Within GGA-PBEsol, ZnSr2H6 (space group I4/mmm, #139) is found to have an E_f of -0.42 eV/atom.
Within PET-OMAD-S (machine-learned potential), Sr3P4 (space group Fdd2, #43) (ε_[001] = +3%, uniaxial) is found to have an average volume per atom of 25.5 Å³/atom. As measured, unstrained Sr3P4 (Fdd2) has a volume of 25.90 Å³/atom (diffraction).
Within rigid-ion Morse (force field), Zn2ZrTiO6 (space group R3) (remark: without LO-TO splitting) is found to have an ω_max(Γ) of 796 cm⁻¹.
antifluorite magnesium germanide was studied in MACE-MPA-0 (machine-learned potential), where its min. optical phonon freq. at Γ (imag. as negative) equals 207.8 cm⁻¹.
Ta5VHf4Si6 (space group P3, #143) was studied in GGA-PBE, where its electronic DOS in a window of about ±0.4 eV centered on the Fermi energy equals 0.674 states/eV per atom.
Within LDA, Ga4C (space group P-43m, #215) (at 4 gigapascals) is found to have an average volume per atom of 14.4 Å³/atom.
ordered In0.25Al0.75N (space group Cm, #8) was studied in r²SCAN, where its CBM effective mass equals 0.26 m₀.
YCs2AsSe (space group P-6m2, #187) was studied in GGA-PBEsol, where its min. optical phonon freq. at Γ (imag. as negative) equals -51.66 cm⁻¹.
Within r²SCAN, Th2CeO6 (space group Immm) (-1.6% uniaxial strain along [001]) (remark: doubtful) is found to have a hole eff. mass (directional harmonic avg.) of 1.280 m₀.
Within GGA-PBE, WTaC2 (space group R-3m, #166) (ε_[1-100] = +2.4%, uniaxial) is found to have a lattice constant a of 3.188 Å, a c lattice constant of 15.19 Å, a theoretical density of 14.71 g/cm3, an average nearest-neighbor distance ⟨dNN⟩ of 2.211 Å, a min. Ta–1NN distance of 2.225 Å and a maximum distance from Ta to its first-shell neighbors of 2.247 Å.
Within r²SCAN, In4N3P (space group P-43m) is found to have an arithmetic mean of the Voigt and Reuss shear moduli of 44.85 GPa, an aggregate Young's modulus Y (VRH) of 118.9 GPa, an elastic stiffness c11 of 150.0 GPa, an elastic stiffness c12 of 94.93 GPa, an elastic stiffness c44 of 62.17 GPa and a Poisson's ratio (Hill) of 0.325.
ZnSiN2 (zinc silicon nitride) (space group P-6m2, #187) was studied in PBE+D3(BJ), where its average volume per atom equals 11.5 Å³/atom.
Within rigid-ion Morse (force field), LiCrTiO4 (lithium chromium titanate) (space group Imma, #74) is found to have an arithmetic mean of the Voigt and Reuss shear moduli of 77.12 GPa, an aggregate Young's modulus Y (VRH) of 196.3 GPa, a Poisson's ratio (Hill) of 0.273, a longitudinal wave speed cL in a polycrystal of 8.048 km/s, a transverse elastic wave velocity in the polycrystal of 4.497 km/s and an elastic Debye temperature θD of 678.0 K.
Within revPBE, SnGeSb4Se8 (space group P2/m, #10) is found to have an average volume per atom of 27.0 Å³/atom.
ordered Ge0.5Si2.5N4 (space group Pm, #6) (-2.4% equibiaxial strain in (001)) was studied in HSE06@PBE, where its theoretical minimum direct band gap equals 5.707 eV.
Within GGA-PBE, marcasite-type iron diselenide (+1% equibiaxial strain in (010)) is found to have a theoretical minimum direct band gap of 0.816 eV.
Within r²SCAN, Sb2S2Te (space group I4/mmm, #139) (lattice fixed to that of In2S2Te) is found to have an average nearest-neighbor distance ⟨dNN⟩ of 2.807 Å and a Sb-site bond length averaged over the 5 nearest neighbours of 2.714 Å.
Within MACE-MPA-0 (machine-learned potential), an isolated sheet of TiSSe is found to have an average two-dimensional elastic modulus E2D of 69.60 N/m.
Within GGA-PBEsol, Ta2Be (space group I4/mcm) is found to have an E_f of -0.15 eV/atom.
Within PBE+D3(BJ), SbCl3 (antimony(III) chloride) (space group R-3, #148) is found to have an average volume per atom of 32.1 Å³/atom.
SnTiSrPbO6 (space group P4/mmm, #123) was studied in GGA-PBEsol, where its average volume per atom equals 12.7 Å³/atom.
Within GGA-PBEsol, CuAuRb6O2 (space group P-6m2, #187) (lattice fixed to that of Cs6AuCuO2) is found to have an average nearest-neighbor distance ⟨dNN⟩ of 2.919 Å and a Rb-site bond length averaged over the 2 nearest neighbours of 2.677 Å.
Within GGA-PBE, Al7Au3La (space group R-3c, #167) is found to have an E_f of -0.54 eV/atom.
zinc-blende aluminum arsenide (space group F-43m, #216) (strained +2.25% in shear between [110] and [001]) was studied in GGA-PBEsol, where its min. optical phonon freq. at Γ (imag. as negative) equals 351.0 cm⁻¹ and its mean electronic dielectric constant ε∞ equals 9.585. In the lab, unstrained AlAs (zinc-blende, F-43m) shows an electronic permittivity of 8.2.